First-principles data

## trigonal Ti2CrCN2 (P-3m1)
DFT (PBE) results
ΔEf: -1.04 eV atom⁻¹

## monoclinic GeSiO4 (P2_1/c)
HSE06+D3(BJ) results
computed E_gap: 5.06 eV

## Bi4NO4Br (C2/m), -4.5% uniaxial strain along [010]
DFT (PBEsol) results
strain energy per atom: 15.08 meV per atom
uniaxial stress (tension positive): -5.957 GPa

## tetragonal Sc2O2Se (I4/mmm)
DFT (LDA) results
ΔEf: -3.20 eV atom⁻¹

## t-Te
DFT (PBE) results
C33: 57.95 GPa
C44: 29.85 GPa
isotropic Poisson ratio (VRH): 0.188
longitudinal wave speed cL in a polycrystal: 2.514 km/s
transverse wave speed cT in a polycrystalline solid: 1.559 km/s
elastic Debye temperature θD: 155.2 K
experiment: C33 71.7 GPa (trigonal, single crystal, 298 K), C44 30.94 GPa (trigonal, single crystal, 298 K), Poisson's ratio 0.33 (hexagonal), longitudinal speed of sound 2610 m/s, transverse speed of sound 1.41 km/s (polycrystal, 98% dense, ultrasonic pulse-echo), Debye temperature 153 K (trigonal)

## Hf2Ti3NbN6 (C2/m), +1% biaxial strain in the (001) plane
DFT (r2SCAN) results
a-axis lattice constant: 16.22 angstrom
unit cell dimension b: 3.131 angstrom
cell length c: 5.324 angstrom
mass per unit volume: 8.824 g/cm^3
mean NN distance: 2.164 angstrom
shortest Hf–neighbor distance in the first coordination shell: 2.145 angstrom

## cubic lanthanum iron manganese oxide La2FeMnO6 (Fm-3m)
PET-OMat-S (machine-learned potential) results
minimum optical phonon frequency ω_min at the Γ point (imaginary modes negative): -208.2 1/cm

## tetragonal magnesium scandium tantalum oxide Mg2ScTaO6 (P4/mmm)
SevenNet-l3i5 (machine-learned potential) results
ΔEf: -2.50 eV atom⁻¹

## tetragonal intermetallic AgGaSn (I4mm)
PBE+D3(BJ) results
DOS near EF (about ±0.2 eV): 0.414 states/eV per atom

## ZrSSe, ultrathin sheet
DFT (LDA) results
E_vac − E_CBM: 5.43 eV

## ZrPtGeSi (Pm)
PW91 results
remark: doubtful: it includes the strain energy of another functional's geometry
ΔEf: -0.52 eV atom⁻¹

## orthorhombic europium rhodium silicide EuRhSi (Pnma)
PBE+U results
average volume per atom: 19.4 Å³ per atom